With PBE, we obtain for BiNiPdSb(11-20) surface (#156) (film thickness 4.1 Å) a mean nearest-neighbour (NN) spacing of 2.547 Å, a geometric slab thickness excluding atomic radii of 2.756 Å and a shortest interatomic contact of 2.485 Å.

Calculations on MoW2Si6 (#69) with PBE yield an atomic volume of 13.6 A^3/atom.

With PBE, we obtain for a neutral missing lanthanum atom (v_La) in MnLaSi (#129) (24-atom simulation cell) an average outward displacement of the defect's nearest neighbors of -0.036 Å and a maximum host-atom displacement Δr_max of 0.116 Å.

With LDA, we obtain for Co2Fe3(0001) surface (#166) (film thickness 4.1 Å) a largest on-site spin moment of 2.553 μB.

With PBEsol, we obtain for mercury incorporated on the aluminum sublattice (Hg_Al) in AlInPAs (#25) (site fraction 1/8) (remark: doubtful) a substitution energy E_sub of 1.83 eV.

Calculations on Ga2Te5 (digallium pentatelluride) (#87) with r2SCAN yield an a-axis length of 8.140 Å, a unit-cell parameter c of 6.917 Å, a D_calc of 5.633 g cm⁻³, a mean nearest-neighbour (NN) spacing of 2.707 Å and a shortest interatomic contact of 2.652 Å. In experiments on it, a = 7.913, c = 6.848 Å (tetragonal) and the density is 5.85 g/cm³ (tetragonal).

With PBEsol, we obtain for PbAs2O6 (#162) an elastic stiffness constant C44 of 49.26 GPa, a VRH Poisson's ratio of 0.301, a longitudinal sound velocity vl (polycrystalline) of 5.508 km s⁻¹, a vt (polycrystal) of 2.940 km s⁻¹ and a θD^el of 416.0 K.

With PBEsol, we obtain for a two-dimensional structure of Ge2SSe (#26) (number of layers: 1) an ionization potential of 4.68 eV. Experimentally, Ge2SSe (alloy, Pnma) has an ionisation energy of 5.6 eV (XPS).

With PBEsol, we obtain for zinc-blende mercury sulfide (remark: doubtful) a longitudinal sound velocity vl (polycrystalline) of 3.223 km s⁻¹, a vt (polycrystal) of 1.350 km s⁻¹ and a θD^el of 154.3 K. Experiment gives HgS (cinnabar, P3121) a longitudinal speed of sound of 2.4 km/s and a transverse speed of sound of 1.27 km/s. Experiment gives HgS (phase not stated) a Debye temperature of 152 K (calorimetric, extrapolated to 0 K).

With PBE, we obtain for Sb substituting for Te (site 2 of 3) in Cd4SeTe3 (P3m1) (16.7% Sb) (remark: doubtful) a cell spin magnetic moment of 0.003 μB and a largest on-site spin moment of 0.001 μB.

With AM05, we obtain for Al substituting for In (site 2 of 3) in In6As5N (P31m) (1 in 18) a calculated ε(lowest unoccupied) − ε(highest occupied) of 0.000 eV.

Calculations on a neutral missing tellurium atom (v_Te) (site 1 of 5) in a sheet of Ge2Sb4Se3Te5 (28-atom simulation cell) with PBEsol yield a thickness t measured between outermost atomic centres of 10.86 Å, an average outward displacement of the defect's nearest neighbors of -0.058 Å and a maximum host-atom displacement Δr_max of 0.259 Å.

With optB88-vdW, we obtain for a (001) film of CoRu (about 12 Å thick) a magnetic moment of 0.36 μ_B/atom.

With optB88-vdW, we obtain for Hf2SrBaO6 (#65) a me* of 0.49 m0.

Calculations on Al2Ga2NAsP2 (#8) with LDA (remark: doubtful: it includes the strain energy of another functional's geometry) yield a mixing enthalpy with respect to Cm Ga2Al2NP3 and Cm Ga2Al2NAs3 of -10.49 meV per atom.

Calculations on neutral antisite molybdenum on the selenium sublattice (Mo_Se) (site 3 of 6) in MoWSSe3 (#156) (36-atom simulation cell) with rev-vdW-DF2 (remark: doubtful: the moment doesn't fit the electron count, so bands are partly filled on this k-mesh) yield a cell spin magnetic moment of 1.841 μB and a largest on-site spin moment of 1.366 μB.

Calculations on In2Ba3Sb4 (#12) with RPBE yield a DOS near EF (about ±0.4 eV) of 0.202 states/eV per atom.

With PBEsol, we obtain for N substituting for O in CsO2 (I4/mmm) (under -2% of biaxial strain in the (001) plane, 1 in 16) a substitution energy E_sub of 1.16 eV.

With PBEsol, we obtain for beryllium incorporated on the aluminum sublattice (Be_Al) in AlGaNAs (#156) (1 in every 9, with -1% equibiaxial strain parallel to (0001) in the ordered crystal's frame) a DOS near EF (about ±0.4 eV) of 0.145 states/eV per atom.

With LDA, we obtain for PtK2S2(010) surface (#71) (film thickness 6.9 Å) an E_vac − E_CBM of 2.80 eV.

With PBE+D3(BJ), we obtain for a two-dimensional structure of YLaTe6 (#38) (layer count 2) a mean nearest-neighbour (NN) spacing of 3.131 Å, a thickness t measured between outermost atomic centres of 22.11 Å and a mean interlayer distance of 12.84 Å.

Calculations on Ta5As4 (#87) with r2SCAN yield a DOS near EF (about ±0.2 eV) of 0.325 states/eV per atom.

Calculations on tin incorporated on the bismuth sublattice (Sn_Bi) (site 1 of 2) in AlGaBi2O6 (#146) (site fraction 1/8) with r2SCAN yield a substitution energy E_sub of 0.61 eV.

With PET-OMAD-S (machine-learned potential), we obtain for GaAlSe3 (Cm) a ΔEf of -0.62 eV atom⁻¹.

Calculations on AgW3(111) surface (#221) (film thickness 4.6 Å) with PBEsol yield a vacuum work function of 4.86 eV.

Calculations on 4H-zinc sulphide(11-20) surface (film thickness 5.7 Å) with PBE (remark: doubtful: it includes the strain energy of another functional's geometry) yield a surface formation energy of 0.51 J/m².

With PBE+D3(BJ), we obtain for mercury incorporated on the gallium sublattice (Hg_Ga) (site 2 of 4) in Ga4Se3S (#156) (site fraction 1/16) (remark: doubtful) a substitution energy E_sub of 1.36 eV.

Calculations on a (001) thin film of TiSi2 (titanium disilicide) (thickness ≈ 11 Å, Zr substituted for the outermost Ti) with PBE yield a vacuum work function of 3.33 eV.

With PBEsol, we obtain for Hf3C2N(100) surface (#12) (film thickness 6.8 Å) a DOS near EF (about ±0.2 eV) of 0.196 states/eV per atom.

Calculations on AlN (Fm-3m) with vdW-DF2 yield a bulk modulus B0 of 210 GPa. As measured, it has a bulk modulus of 295 GPa (powder, diamond anvil cell equation of state).

Calculations on NbSeS (P-1) with HSE06 yield a calculated electronic band gap of 0.00 eV.

Calculations on InBi (indium bismuthide) (#129) with PBEsol yield an a-axis length of 4.888 Å, a unit-cell parameter c of 4.864 Å, a D_calc of 9.252 g cm⁻³, a mean nearest-neighbour (NN) spacing of 3.120 Å and a shortest interatomic contact of 3.120 Å. Experiment gives it a = 5 Å (tetragonal PbO (B10) type, X-ray diffraction).